Calculated properties

* Th$_{2}$N$_{2}$Se (P$\bar{3}$m1), -2% [1$\bar{1}$00] uniaxial strain: PBEsol ε$_{s}$ 21.2
* HfZr$_{2}$VN$_{4}$ (I4/mmm): r²SCAN (remark: not the ground state) density 8.506 g/cm3, mean nearest-neighbour distance 2.243 Å, lattice parameter a 4.512 Å, c 8.973 Å, ⟨d⟩ from the V site to its 6 NNs 2.252 Å
* In$_{4}$NPAs$_{2}$ (P3m1), (10$\bar{1}$0) in-plane biaxial strain of +1.5%: r²SCAN lowest zone-center optical phonon frequency (negative if imaginary) 35.94 cm⁻¹
* YRu$_{2}$GeAs (I4mm): MACE-MPA-0 (machine-learned potential) K$_{0}$ 137 GPa
* CdYAuGa (F$\bar{4}$3m): PET-OMat-S (machine-learned potential) average volume per atom 20.9 Å³/atom
* TiFeO$_{3}$ (Amm2): r²SCAN (remark: doubtful: the run may have ended in a false, metastable or unconverged electronic or spin state; without LO-TO splitting) highest-frequency Γ mode without LO–TO splitting 625 cm⁻¹; vs observed: TiFeO3 (ilmenite, R-3): highest zone-centre phonon 681.7 cm⁻¹ (300 K, Raman spectroscopy)
* δ-GaSe, -2% [11$\bar{2}$0] uniaxial strain: CHGNet 0.3.0+D3(BJ) (machine-learned potential) average volume per atom 23.7 Å³/atom; vs observed: unstrained GaSe (P63mc): volume 24.41 Å³/atom (diffraction)
* Ti$_{3}$CoRh$_{2}$ (P4/mmm): PET-OMat-S (machine-learned potential) lowest zone-center optical phonon frequency (negative if imaginary) 65.25 cm⁻¹
* TiIrCo$_{2}$ (P4/mmm), same cell size and shape as TiIrPt$_{2}$: LDA density of states within about 0.2 eV of the Fermi energy 1.504 states/eV per atom, avg. Fermi velocity v$_{F}$ 2.234 10⁵ m/s, near-E$_{F}$ spin polarization -49.10 %, largest on-site spin moment 1.187 μB
* Ag$_{2}$VPO$_{6}$ (C2/m), (010) in-plane biaxial strain of +1%: HSE06 calculated bandgap energy 3.34 eV
* ordered In$_{0.5}$Al$_{0.5}$Se (Cc): PBEsol+D3(BJ) (remark: doubtful) average electron effective mass 0.28 mₑ
* Y$_{2}$Se$_{2}$Te (Immm), same cell size and shape as Sc$_{2}$Se$_{2}$Te: HSE06 calculated smallest valence-to-conduction band gap at the same k-point 2.051 eV
* ScPdSi (P$\bar{6}$2m): PBEsol calculated bandgap energy 0.00 eV; vs observed: ScPdSi (Pnma): band gap 0 eV (a metal, no gap)
* Sr$_{2}$CaB$_{2}$O$_{6}$ (C2/m): LDA (remark: doubtful) harmonic mean of the directional hole effective masses 1.533 mₑ
* Mg$_{2}$SnO$_{4}$ (P$\bar{3}$m1): PBEsol ε$_{s}$ 13.6; vs observed: Mg2SnO4 (alloy, Fd-3m): static permittivity 7.6 (microwave cavity)
* In3GaAlSb5 (R3m), +3% shear strain between [0001] and [1-100]: r²SCAN energy relative to the unstrained structure 2.062 meV/atom, stress in shear 0.667 GPa